compound, symmetry, system, functional, volume [Å³ per atom], measured
ordered Ge₀.₂Si₀.₈C, "I-4, #82", -, PET-OMAD-S+D3(BJ) (machine-learned potential), 10, -
L12 tantalum trialuminide, -, -, PBEsol, 16, "TaAl3 (I4/mmm): volume 15.75 Å³/atom (293 K, diffraction)"
SnAg₂Ca, "P4/mmm, #123", -, r2SCAN+SOC, 22, -
Sn₃Pb₇, "C2/m, #12", -, r2SCAN, 30, -
ordered AlSiTe₀.₂₅S₀.₇₅, "Pm, #6", -, rVV10, 24, -
CaCd2ZnS4, R3m, -, LDA, 24, -
copper aluminum diselenide, "P4₂/m, #84", biaxially strained by +1.5% in the (001) plane, PBEsol, 25, unstrained CuAlSe2 (I-42d): volume 21.54 Å³/atom (diffraction)
ScGe₂TaO₈, "I-4, #82", -, r2SCAN+D3(BJ)-ATM, 10, -
ZnKSO₄F, "C2/c, #15", -, PBEsol, 13, -
TiCu₂Ag₂Te₄, "I-42m, #121", -, r2SCAN+SOC, 27, -
GeSiC, "Imm2, #44", +3% uniaxial strain parallel to [100], optB88-vdW, 15, -
Ni₅Sc, "F-43m, #216", biaxially strained by -0.8% in the (111) plane, HSE06, 12, unstrained Ni5Sc (P6/mmm): volume 12.34 Å³/atom (diffraction)
Al₃CuCo₂, "C2/m, #12", -, MACE-MPA-0 (machine-learned potential), 12, -
Ge₂Si₃C₂, "R3m, #160", -, PBEsol, 15, -
Ga₂Sc₆N, "Fm-3m, #225", -, PET-OMat-S (machine-learned potential), 19, -
Ag₄Zn₄Ge, "I4/mmm, #139", -, r2SCAN, 16, -
silver gallium telluride, "I-42d, #122", -, MACE-MPA-0 (machine-learned potential), 32, volume 29.51 Å³/atom (diffraction)
Sr₅BaO₆, "P-62m, #189", -, r2SCAN, 18, -
ZnAgPd₂, "P4/mmm, #123", -, HSE03, 15, -
ordered Cs₀.₅Rb₀.₅CdAs, "P4mm, #99", -, r2SCAN, 31, -
Al₂BaTe₄, "I422, #97", -, LDA, 33, Al2BaTe4 (P4/nbm): volume 34.77 Å³/atom (diffraction)
NaTlAu2Te2, P-3m1, -, WC, 27, -
AlInO3, P63/mmc, -, MACE-MPA-0 (machine-learned potential), 12, -
zinc-blende cobalt mononitride, -, -, HSE06, 9, -